DFT results

HSE06 gives a freestanding sheet of Ge4H (Br substitution at the outermost H sites) a calculated smallest direct gap of 0.729 eV.

HSE06@PBE predicts that the (100) surface of SrAgSF (P4/nmm) (6.1 Å film) has a calculated smallest direct gap of 1.627 eV.

PW91 gives silver bismuth sulphide (R-3m) a calculated smallest direct gap of 1.187 eV.

SCAN predicts that the (010) SnSi2Ge3 surface (Imm2) (12.0 Å thick hydrogen-passivated film) has a calculated smallest direct gap of 0.761 eV.

HSE06@PBE predicts that Sb2Se2Te (R3m) (remark: doubtful: the step to a band edge, which was taken from another method's bands, may not hold here) has a calculated smallest direct gap of 0.210 eV.

HSE06@PBE gives a (11-20) surface slab of lithium indium disulfide (thickness t ≈ 8 Å (ordered-cell indices), Se substitution at the outermost S sites) a calculated smallest direct gap of 3.331 eV.

LDA predicts that a freestanding sheet of beryllium dichloride (P-3m1) (N = 3 layers) has a calculated smallest direct gap of 6.062 eV.

RPBE predicts that a (010) slab of indium gallium aluminum arsenide InGa2Al2As5 (Imm2) (8.1 Å slab) has a calculated smallest direct gap of 1.465 eV.

PBE gives the (010) surface of SnGe (P21/m) (4.4 Å film, hydrogen-capped) a calculated smallest direct gap of 1.668 eV.

LDA predicts that the (11-20) surface of Al2NP (P3m1) (3.5 Å film) has a calculated smallest direct gap of 2.643 eV.

HSE06 gives the (110) rock salt sodium bromide surface (8.5 Å slab) a calculated smallest direct gap of 4.818 eV. Measurements on bulk NaBr (NaCl structure, Fm-3m) find a band gap of 7.5 eV (approximate value).

HSE06@PBE gives yttrium orthotantalate (P21) a calculated smallest direct gap of 5.272 eV. Experiment gives YTaO4 (C2/c) an optical gap of 5.0 eV (single crystal, absorption edge from Tauc plots of polarized transmittance).

r2SCAN gives the (11-20) surface of Y2ScGaN4 (R3m) (8.2 Å film) a calculated smallest direct gap of 1.086 eV.

r²SCAN+rVV10 gives a freestanding sheet of 3R-tungsten(IV) sulfide (R3m) (N = 4 layers) a calculated smallest direct gap of 1.808 eV. In the lab, bulk WS2 (3R, R3m) shows a smallest direct gap of 2.06 eV (77 K, A exciton transition energy, exciton binding not added).

r²SCAN+D3(BJ) predicts that the (100) In3P2Sb surface (I-4m2) (6.6 Å slab) has a calculated smallest direct gap of 0.868 eV.

HSE06@PBE predicts that a freestanding sheet of diarsenic triselenide (C2/m) (N = 2 layers) has a calculated smallest direct gap of 1.242 eV. In the lab, bulk As2Se3 (phase not stated) shows a smallest direct gap of 2.0 eV (single crystal, 300 K, optical absorption).

HSE06@PBE gives a freestanding sheet of BiSbS3 (Cm) (N = 2 layers) a calculated smallest direct gap of 1.522 eV.

HSE06@PBE predicts that the (11-20) CuPt-ordered AlGaAs2 surface (12.2 Å slab) has a calculated smallest direct gap of 1.769 eV.

HSE06@PBE predicts that a freestanding sheet of bismuth sulphide (R-3m) (N = 3 layers) has a calculated smallest direct gap of 1.343 eV. When Bi2S3 (Pnma) is measured, the smallest direct gap is 1.7 eV (electrodeposited film).

HSE06 gives InBr (Cmcm) a calculated smallest direct gap of 1.526 eV. In experiments on it, the smallest direct gap is 2.33 eV (2 K, polarised reflection).

PBE predicts that the (110) fluorite cadmium difluoride surface (Fm-3m) (11.2 Å slab) has a calculated smallest direct gap of 2.865 eV. Experimentally, bulk CdF2 (Fm-3m) has a smallest direct gap of 8.7 eV.

r2SCAN gives the (0001) boron subphosphide surface (R-3m) (7.9 Å slab) a calculated smallest direct gap of 1.509 eV.

LDA predicts that the (001) Ge2Si3 surface (C2/m) (10.6 Å thick hydrogen-passivated film) has a calculated smallest direct gap of 1.192 eV.

PBE gives anhydrous calcium sulfate (F-43m) a calculated smallest direct gap of 5.001 eV.

HSE06@PBE gives MgSiSb2 (Pna21) a calculated smallest direct gap of 1.466 eV.

PW91 gives the (010) SnGeSeTe surface (R3m) (6.3 Å slab) a calculated smallest direct gap of 0.559 eV.

HSE06@PBE gives the rubidium lanthanum oxide RbLaO2 (R-3m) a calculated smallest direct gap of 5.047 eV.

HSE06 gives a sheet of GeBi2Te4 (R-3m) (1 layer) a calculated smallest direct gap of 1.439 eV. In experiments on bulk GeBi2Te4 (R-3m), the band gap is 0.2 eV (0 K).

rev-vdW-DF2 predicts that a freestanding sheet of NbS2Br2 (P-1) (number of layers: 1) has a calculated smallest direct gap of 1.603 eV.

HSE06 gives ThTe2I2 (C2/m) a calculated smallest direct gap of 1.538 eV.

HSE06@PBE predicts that the (11-20) MgPbSeTe surface (R3m) (6.4 Å slab) has a calculated smallest direct gap of 1.267 eV.

HSE06@PBE gives w-BN (P63mc) a calculated smallest direct gap of 9.918 eV. Experimentally, BN (hexagonal (h-BN), P63/mmc) has a smallest direct gap of 6.45 eV (film, doped, 300 K, photocurrent excitation spectroscopy).